Simulation summary

## Ba4O3S (space group P-43m)
AM05 results
calculated Eg: 2.44 eV

## (110) AuCuIn surface (space group I4mm), 9.6 Å thick
hybrid DFT (HSE06) results
calculated Eg: 0.00 eV

## Mg2B (space group C2/m), (010) surface, 9.4 Å film
HSE12s results
calculated Eg: 0.00 eV

## S4Se4Sn3Ta (space group Pm), 2D form, 3 layers thick
HSE06+D3(BJ) results
calculated Eg: 0.00 eV

## MoTe2 (space group P-6m2), 2D form, 1-layer-thick film
LAK results
calculated Eg: 1.23 eV
measured: MoTe2 (1H hexagonal monolayer, P63/mmc): band gap = 1.9 eV (monolayer, film, 9 K, scanning tunneling spectroscopy)

## (110) orthorhombic PW surface, 8.4 Å thick
DFT-PBEsol results
calculated Eg: 0.00 eV
measured: bulk PW (Pnma): band gap = 0 eV (a metal, no gap)

## I2N2S (space group P21/c), 2D form, 1-layer-thick film
HSE06+D3(BJ) results
calculated Eg: 2.74 eV

## Zr4C2TeSe (space group P-6m2), (11-20) surface, 5.2 Å film
hybrid DFT (HSE06) results
calculated Eg: 0.00 eV